wurtzite GaN (P63mc), +2% biaxial strain in the (11-20) plane
functional: PET-MAD-S 1.6 (machine-learned potential)
mean lattice thermal conductivity at 300 K: 174.5 W/(m K)
lattice thermal conductivity across the c axis at 300 K: 177.9 W/(m K)
lattice thermal conductivity along the c axis at 300 K: 167.7 W/(m K)
mean lattice thermal conductivity at 300 K with a single isotope of each element: 234.7 W/(m K)
experiment: GaN (P63mc): thermal conductivity = 2 W/(cm K) (single crystal, 1e+18 carriers per cm³, in the basal plane, 298 K, n-type, laser flash); unstrained GaN (hexagonal, P63mc): thermal conductivity = 210 W/(m K); unstrained GaN (wurtzite, P63mc): thermal conductivity = 225 W/(m K) (along c, low defect density, natural isotopes)

MgCd₃S₂Se₂ (Pm)
functional: r2SCAN+rVV10
formation energy: -0.96 eV per atom

wurtzite CdTe (P63mc)
functional: LDA
volume: 33.1 Å³ per atom
experiment: CdTe (F-43m): volume = 34.01 Å³/atom (diffraction)

AlGaB₂Sb₃As (Pm)
functional: PBEsol
volume: 21.6 Å³ per atom

ZnLaNi₂As₂ (P3̄m1), lattice fixed to that of MgLaNi₂As₂
functional: PBEsol+DMFT
largest lasting moment of a d shell in the paramagnet: 0.077 μB
largest instantaneous moment of a d shell: 0.954 μB
mass enhancement of the quasiparticles: 1.248

K3Sb (P63/mmc)
functional: HSE06
computed band gap: 0.99 eV
experiment: band gap = 1.1 eV (α)

K₄Li₄SeSTe₂ (I4mm)
functional: BLYP+D3(BJ)
volume: 24.2 Å³ per atom

Si₂Al₃ (R3̄m)
functional: LDA
formation energy: 0.15 eV per atom